Calculated properties

We ran GGA-PBEsol on B1 ZnTe and found that its volume is 23 Å^3/atom. As measured, ZnTe (F-43m) has a volume of 28.22 Å³/atom (diffraction). When the W-V-Ru compound WV<sub>2</sub>Ru (space group Fm-3m, #225) is calculated with GGA-PBE, the volume is 14 Å^3/atom. We ran GGA-PBE on Ge<sub>2</sub>Si (space group Fm-3m, #225) and found that its volume is 20 Å^3/atom. We ran GFN1-xTB (tight binding) on B3 AlAs (uniaxially strained by +2.25% along [111]) and found that its volume is 22 Å^3/atom. As measured, unstrained AlAs (F-43m) has a volume of 22.67 Å³/atom (diffraction). When cubic ReO3 (space group Pm-3m) (-1% biaxial strain in the (111) plane) is calculated with r²SCAN, the volume is 13 Å^3/atom. In experiments on unstrained ReO3 (Pm-3m), the volume is 13.02 Å³/atom (diffraction). We ran GGA-PBEsol on Sn<sub>2</sub>Ge (tin germanide) (space group Fm-3m, #225) and found that its volume is 27 Å^3/atom. When MgS (magnesium sulfide) (space group P6<sub>3</sub>mc, #186) is calculated with GGA-PBEsol, the volume is 23 Å^3/atom. When MgS (Fm-3m) is measured, the volume is 17.61 Å³/atom (diffraction). We ran PET-OMAD-S (machine-learned potential) on B1 SrSe (uniaxially strained by -0.75% along [001]) and found that its volume is 30 Å^3/atom. As measured, unstrained SrSe (Fm-3m) has a volume of 30.23 Å³/atom (diffraction).